Computed values

## α-quartz silica, +3% uniaxial strain along [1-100], other dimensions held
PBEsol results
remark: without LO-TO splitting
top zone-centre optical mode: 1145 cm⁻¹
observed: unstrained SiO2 (P3221): highest zone-centre phonon 1157 cm⁻¹ (1.5 K, infrared reflectivity fit)

## ordered Sc0.5In0.5N (R-3m), +2.4% biaxial strain in the (0001) plane, other dimensions held
PBEsol results
remark: without LO-TO splitting
top zone-centre optical mode: 543 cm⁻¹